Computed values

[PBE] Ti2Co2SbAs in P-4m2: volume = 16 Å³ per atom
[MACE-MPA-0 (machine-learned potential)] orthorhombic RuNbO4 in F222: volume = 13 Å³ per atom
[PBE] tetragonal ordered PbZr0.5Ti0.5O3 in I4mm (remark: doubtful): volume = 14 Å³ per atom
[PET-OMat-S (machine-learned potential)] ZrTiO4 in I-4m2: volume = 13 Å³ per atom
[EAM (force field)] copper: volume = 12 Å³ per atom; vs measured: volume 11.60 Å³/atom (diffraction)
[PBEsol] Rb3B2Ta3O12 in P-62m: volume = 13 Å³ per atom
[optB88-vdW] monoclinic ordered Hf0.5Zr0.5Br2Cl2 in P2: volume = 30 Å³ per atom
[PET-OMAD-S (machine-learned potential)] rock-salt titanium carbide: volume = 10 Å³ per atom; vs measured: volume 10.13 Å³/atom (diffraction)
[PET-MAD-S 1.6+D3(BJ) (machine-learned potential)] trigonal GeSSe in P3m1: volume = 21 Å³ per atom
[PBEsol] monoclinic ordered Ta0.5Nb1.5PN in Pm: volume = 13 Å³ per atom
[GFN1-xTB (tight binding)] zinc-blende aluminum phosphide in F-43m: volume = 22 Å³ per atom
[PBEsol] hexagonal KSn2AsBr2 in P-6m2: volume = 30 Å³ per atom
[PBE] tetragonal ordered Ta2.5Nb0.5B2 in P4/m: volume = 13 Å³ per atom
[Stillinger-Weber (force field)] HgZn7Se8 in Pm: volume = 23 Å³ per atom
[PBEsol] tetragonal CoNiCu in I4mm: volume = 11 Å³ per atom
[PET-OMat-S (machine-learned potential)] monoclinic ordered In0.8Ga0.2P0.2As0.8 in Cm: volume = 28 Å³ per atom
[PW91] monoclinic ordered Hf1.5Zr1.5N2 in Cm: volume = 14 Å³ per atom
[PET-OMAD-S (machine-learned potential)] monoclinic ordered In0.5Ga0.1Al0.4As0.2Sb0.8 in C2: volume = 30 Å³ per atom
[PET-OMat-S (machine-learned potential)] NaLiCo2O4 in C2/m: volume = 9 Å³ per atom
[PBEsol] orthorhombic MgY2NiCu in Cmmm: volume = 20 Å³ per atom
[AM05] KBiO3 in R-3c: volume = 15 Å³ per atom
[rev-vdW-DF2] SiS2-type beryllium bromide: volume = 26 Å³ per atom; vs measured: volume 26.77 Å³/atom (diffraction)
[PBE+D3(BJ)] monoclinic Ta2PdS6 in C2/m: volume = 19 Å³ per atom; vs measured: volume 19.25 Å³/atom (diffraction)
[PBE] Pb2SnTiO6 in I4/m: volume = 13 Å³ per atom
[SevenNet-l3i5+D3(BJ) (machine-learned potential)] cadmium telluride: volume = 35 Å³ per atom; vs measured: volume 34.01 Å³/atom (diffraction)
[SevenNet-0+D3(BJ) (machine-learned potential)] orthorhombic ordered Ta0.5Nb0.5AsO5 in Pmc2_1: volume = 16 Å³ per atom
[PBE] tetragonal Ba2TiSnO6 in P4/mmm: volume = 14 Å³ per atom
[PET-MAD-S 1.6 (machine-learned potential)] orthorhombic ordered In0.5Ga0.5As0.5P0.5 in Pmn2_1: volume = 24 Å³ per atom
[PBE+D3(BJ)] trigonal HfSSe in P3m1: volume = 23 Å³ per atom
[PBEsol] Sr4Hf3ZrO12 in P4/m: volume = 14 Å³ per atom
[PBE] silicon: volume = 20 Å³ per atom; vs measured: volume 20.02 Å³/atom (298 K, diffraction)
[PBEsol] triclinic SnPbSi4Ge6 in P1: volume = 24 Å³ per atom